Compound, Symmetry, System, measured, Functional, Remark, Result
TaWMo2N2 (tantalum tungsten molybdenum nitride), "P21/m, monoclinic", "uniaxial [100] strain of +3%, laterally clamped", -, SevenNet-0 (machine-learned potential), -, E_strained − E_unstrained 11.12 meV per atom; longitudinal stress in uniaxial tension (+) or compression (−) 9.309 GPa
intermetallic Co2FeCd, "Fm-3m, cubic", -, -, revPBE, -, density of states within about 0.2 eV of the Fermi energy 1.001 states/eV per atom; Fermi-surface average of vF 2.699 10⁵ m/s; spin polarization P close to the Fermi level -61.58 %; maximum local spin moment 2.798 Bohr magnetons
InGaAlSb3 (indium gallium aluminum antimonide), "Cm, monoclinic", -, -, PET-OMAD-S+D3(BJ) (machine-learned potential), -, ΔEf -0.02 eV atom⁻¹
Fe3Ga3N4Cl4, Imm2, -, -, DFT-PBE, -, density of states within about 0.4 eV of the Fermi energy 0.441 states/eV per atom; spin polarization P close to the Fermi level -19.24 %; maximum local spin moment 3.272 Bohr magnetons
GeSiO4, "Cmmm, orthorhombic", -2% uniaxial deformation along [100], -, GW (G0W0@PBE), -, calculated lowest direct bandgap 5.690 eV
HfAlC2, P4/mmm, -, -, revTPSS, doubtful: it includes the strain energy of another functional's geometry, ΔEf -0.20 eV atom⁻¹
intermetallic MgZn2, "C2/m, monoclinic", -, MgZn2 (P63/mmc): volume = 16.23 Å³/atom (diffraction), MACE-MPA-0 (machine-learned potential), -, mean atomic volume 16.8 Å3/atom
intermetallic NbWAl10, "P312, trigonal", -, -, vdW-DF-cx, -, mean atomic volume 15.7 Å3/atom
Al, "Fm-3m, cubic", -, "shear modulus = 26.2 GPa (fcc, 99.996 mass% purity), Young's modulus = 70 GPa (fcc), C11 = 108 GPa (fcc), C12 = 62.2 GPa (cubic, single crystal), C44 = 28 GPa (fcc, single crystal, 298 K), Poisson's ratio = 0.34 (face-centered cubic)", EAM (force field), -, GH 25.66 GPa; aggregate Young's modulus Y (VRH) 69.09 GPa; stiffness matrix element C11 104.6 GPa; stiffness matrix element C12 59.97 GPa; stiffness matrix element C44 28.17 GPa; Poisson's ratio νH in the Hill approximation 0.346
CoNi3Si4 (cobalt nickel silicide), "Pm, monoclinic", -, -, PW91, -, density of states within about 0.2 eV of the Fermi energy 0.276 states/eV per atom
In4AlP5 (indium aluminum phosphide), "R3m, rhombohedral", -, -, DFT-PBEsol, -, CBM effective mass 0.08 m_e
Mg3Pd3As4 (magnesium palladium arsenide), "P-43m, cubic", -, -, PET-OMat-S (machine-learned potential), -, ΔEf -0.31 eV atom⁻¹
intermetallic TaIrCo2, "P4/mmm, tetragonal", under +2.25% shear between [110] and [001], -, DFT-PBE, -, density of states within about 0.2 eV of the Fermi energy 0.823 states/eV per atom; Fermi-surface average of vF 2.985 10⁵ m/s; E_strained − E_unstrained 3.945 meV per atom; shear stress 4.270 GPa
CdZnGeO4, "Pmc21, orthorhombic", -, -, DFT-PBEsol, -, ΔEf -1.47 eV atom⁻¹
HfZr2N3 (hafnium zirconium nitride), "P-6m2, hexagonal", (0001)-plane biaxial strain: +1%, -, RPBE, -, density of states within about 0.4 eV of the Fermi energy 0.243 states/eV per atom
CsCuCl3 (cesium copper chloride), "P63/mmc, hexagonal", 1 GPa, CsCuCl3 (P6122) at ambient pressure: volume = 26.94 Å³/atom (diffraction), DFT-PBE, -, mean atomic volume 26.6 Å3/atom
NbMo, R-3m, -, -, DFT-PBEsol, -, density of states within about 0.2 eV of the Fermi energy 0.899 states/eV per atom; Fermi-surface average of vF 5.855 10⁵ m/s; relative energy E_rel (reference: P2/m structure) 338.7 meV per atom
trigonal BaSi2, P-3m1, "-4.5% biaxial strain in the (0001) plane, other dimensions held", "BaSi2 (orthorhombic, Pnma): highest zone-centre phonon = 486 cm⁻¹ (film, Raman microscopy)", PET-MAD-S 1.6 (machine-learned potential), without LO-TO splitting, highest Γ-point phonon frequency 500 cm-1
BiSb5Se9, -, 2D sheet, -, WC, -, conduction band minimum below the vacuum level 4.97 eV
ZrSiTe, "P4/nmm, tetragonal", -, "bulk modulus = 40.9 GPa (single crystal, high-pressure single-crystal X-ray diffraction)", PBE+D3(BJ), -, incompressibility 78 GPa
Ta2O5 (tantalum oxide), "I4/mmm, tetragonal", 6 GPa, Ta2O5 (phase not stated) at ambient pressure: band gap = 3.9 eV, HSE06@PBE, -, calculated band gap 3.58 eV
Sn3Ge4Si5, "P3m1, trigonal", (0001)-plane biaxial strain: -1%, -, GFN1-xTB (tight binding), -, E_strained − E_unstrained 1.894 meV per atom; half-trace of the in-plane stress tensor (compression negative) -1.169 GPa
spinel CdCr2S4, Fd-3m, "+1% biaxial strain in the (001) plane, other dimensions held", -, DFT (r2SCAN), -, lowest Γ-point phonon frequency excluding acoustic modes (imaginary reported as negative) 93.24 cm-1
GaAl4As4Sb, "R3m, rhombohedral", -, -, HSEsol, -, calculated band gap 0.88 eV